First-principles data

Formula	Space group	expt.	Method	Remark	Result
cesium triborate (CsB$_3$O$_5$)	P2$_1$2$_1$2$_1$, No. 19	-	r²SCAN	-	cohesive energy 6.31 eV atom⁻¹
chalcopyrite CuInS2	I-42d	highest zone-centre phonon 328 cm⁻¹ (infrared spectroscopy)	HSE	without LO-TO splitting	highest-frequency Γ mode without LO–TO splitting 327 cm⁻¹
EuCdGeSe$_4$	Ama2, No. 40	-	PBE+D3	-	E$_{form}$ -0.88 eV atom⁻¹
paraelectric cesium dihydrogen phosphate	-	-	PBE0	-	computed E$_g$ 7.69 eV
sodium ditungstate (Na$_2$W$_2$O$_7$)	Cmce, No. 64	-	HSE	-	computed E$_g$ 5.55 eV
half-Heusler titanium cobalt antimonide	-	-	vdW-DF2	-	net spin moment 0.00 μB per atom
Na$_2$In$_2$GeSe$_6$	Cc, No. 9	-	revTPSS	-	unit-cell edge length a 12.678 Å; unit-cell parameter b 8.368 Å; c lattice constant 12.914 Å; lattice parameter β 108.29 °
La$_3$CuGeSe$_7$	P6$_3$, No. 173	-	r²SCAN0	-	E$_{form}$ -1.79 eV atom⁻¹
Be3Mn4Si3O12S	P-43n	a = 8.294 Å (helvine)	LAK	-	unit-cell edge length a 8.302 Å
pyrite-type silicon diphosphide	-	a = 5.705 Å (pyrite)	BLYP	-	unit-cell edge length a 5.870 Å
A-type cerium(III) oxide	-	-	RPBE	-	m$_{spin}$(Ce) 0.83 μB
half-Heusler ZrCoSb	F-43m	longitudinal speed of sound 5.488 km/s (half-Heusler, ceramic), transverse speed of sound 3.12 km/s (give or take 0.22, at room temperature, by ultrasonic pulse-echo, on a polycrystal), Debye temperature 392 K (polycrystal, from elastic constants, from speeds of sound)	optB88-vdW	-	speed of sound for longitudinal waves 5.47 km/s; transverse sound velocity 3.09 km/s; Debye temperature θ$_D$ 383 K